DFT results

We ran DFT-r2SCAN on SnSiO4 (P-421m) and found that its volume is 10 Å³/atom.
When antiperovskite Ti3AlC is calculated with PET-OMAD-S (machine-learned potential), the volume is 14 Å³/atom.
In experiments on HfSi (Pnma), the volume is 16.97 Å³/atom (diffraction). We ran CHGNet 0.3.0 (machine-learned potential) on FeB-type HfSi (#62) and found that its volume is 17 Å³/atom.
When trigonal ordered Cd0.25Hg0.25Zn0.5S0.5Se0.5 (#156) (superlattice with 2/2 periodicity) is calculated with DFT (LDA), the volume is 23 Å³/atom.
We ran PW91 on PdPtGeSi (Pm) (1 + 1 superlattice) and found that its volume is 16 Å³/atom.
We ran SevenNet-0 (machine-learned potential) on orthorhombic Cu2CoSn (#63) and found that its volume is 14 Å³/atom.
We ran DFT-PBEsol on monoclinic ScTlSeS (#10) (superlattice with 1/1 periodicity) and found that its volume is 24 Å³/atom.
When monoclinic PdBrCl (#13) (superlattice with 2/2 periodicity) is calculated with rev-vdW-DF2, the volume is 26 Å³/atom.
When Ga2NP (Pmn21) is calculated with DFT-PBEsol, the volume is 15 Å³/atom.
When orthorhombic ordered Zn0.5Cd0.5Se0.5Te0.5 (#25) (superlattice with 1/1 periodicity) is calculated with DFT-PBEsol, the volume is 28 Å³/atom.
When rhombohedral ordered Na0.5Li0.5Ta0.5Nb0.5O3 (#146) (superlattice with 1/1 periodicity) is calculated with SevenNet-0 (machine-learned potential), the volume is 12 Å³/atom.
When orthorhombic ScTaO4 (#65) is calculated with MACE-MPA-0 (machine-learned potential), the volume is 12 Å³/atom.
We ran DFT-PBEsol on TaSF2 (P4/mmm) and found that its volume is 19 Å³/atom.
We ran DFT-PBEsol on KAgTa2O6 (P4/mmm) (1 + 1 superlattice) and found that its volume is 13 Å³/atom.
We ran DFT-r2SCAN on chalcopyrite CdGeAs2 and found that its volume is 25 Å³/atom.
In experiments on Au (Fm-3m), the volume is 16.88 Å³/atom (293 K, diffraction). We ran DFT-PBE on fcc Au and found that its volume is 18 Å³/atom.